DFT results

GAM run on Ag5 Al1 Co1 (space group I4mm) (remark: doubtful: it includes the strain energy of another functional's geometry) finished: energy of formation = 0.2 eV/atom
rSCAN run on gamma′-Ni₃Al (remark: doubtful: it includes the strain energy of another functional's geometry) finished: energy of formation = -0.4 eV/atom; vs observed: formation enthalpy = -153 kJ/mol (298 K, Knudsen effusion mass spectrometry)
PET-OMat-S (machine-learned potential) run on Ni7 Si1 (space group Fm3̄m) finished: energy of formation = -0.2 eV/atom
SevenNet-0 (machine-learned potential) run on Ga1 In1 O3 (space group Cmcm) finished: energy of formation = -1.6 eV/atom
DFT (LDA) run on Tl2VI5Br (space group I4mm) (remark: doubtful: it includes the strain energy of another functional's geometry) finished: energy of formation = -0.9 eV/atom
PET-MAD-S 1.6 (machine-learned potential) run on Zr5PbSe8 (space group C2/m) (remark: doubtful: it includes the strain energy of another functional's geometry) finished: energy of formation = -1.3 eV/atom
MACE-MPA-0 (machine-learned potential) run on CoNi2Zn (space group P4mm) finished: energy of formation = 0.0 eV/atom
SOGGA run on Bi2 Se6 Sn3 (space group P3̄1m) (remark: doubtful: it includes the strain energy of another functional's geometry) finished: energy of formation = -0.3 eV/atom
rVV10 run on C₆H₆N₂O₂S (space group P1̄) finished: energy of formation = -0.2 eV/atom
SevenNet-l3i5 (machine-learned potential) run on CuNi (space group Pmma) finished: energy of formation = 0.0 eV/atom
DFT-PBEsol run on Cr4 V9 (space group R3̄m) finished: energy of formation = 0.2 eV/atom
SCAN run on Ir2 La3 Rh2 Zr1 (space group P4mm) (remark: doubtful: it includes the strain energy of another functional's geometry) finished: energy of formation = -0.7 eV/atom
DFT-r2SCAN run on As1 Sc4 Se3 Te1 (space group P1̄), P1̄ ordering, 39% unlike pairs finished: energy of formation = -1.7 eV/atom
r²SCAN+SOC run on Ba1 Nb1 S3 (space group Pm3̄m) finished: energy of formation = -1.7 eV/atom
PET-MAD-S 1.6 (machine-learned potential) run on ordered Pt₂AuIn₀.₅Ga₀.₅ (space group P4/mmm) finished: energy of formation = -0.3 eV/atom
MS1 run on Hg2 S7 Zn5 (space group R3m) (remark: doubtful: it includes the strain energy of another functional's geometry) finished: energy of formation = -0.6 eV/atom
DFT-PBEsol run on P1 W1 (space group I4₁/amd) finished: energy of formation = -0.1 eV/atom
PET-OMAD-S (machine-learned potential) run on Al2 Ga3 N6 Y1 (space group C222) finished: energy of formation = -1.0 eV/atom
PET-OMAD-S (machine-learned potential) run on ordered Mg₀.₅Hg₀.₅Te (space group Pmn2₁) finished: energy of formation = -0.5 eV/atom
DFT-PBEsol run on Co1 Fe1 Mn2 N4 (space group I4̄) finished: energy of formation = -0.3 eV/atom
PET-OMat-S (machine-learned potential) run on LaSb (space group P63/mmc) finished: energy of formation = -1.1 eV/atom; vs observed: LaSb (Fm-3m): formation enthalpy = -261.1 kJ/mol (300 K, direct-reaction isoperibol calorimetry)
MACE-MPA-0 (machine-learned potential) run on Ag2Cr2SnS6 (space group C2/c) finished: energy of formation = -0.5 eV/atom
MACE-MPA-0 (machine-learned potential) run on hexagonal La₂O₂S (space group P3̄m1) finished: energy of formation = -3.3 eV/atom; vs observed: formation enthalpy = -1724 kJ/mol (powder, average of compiled experimental values)
optB88-vdW run on F6 Sc1 W1 (space group Fm3̄m) finished: energy of formation = -3.0 eV/atom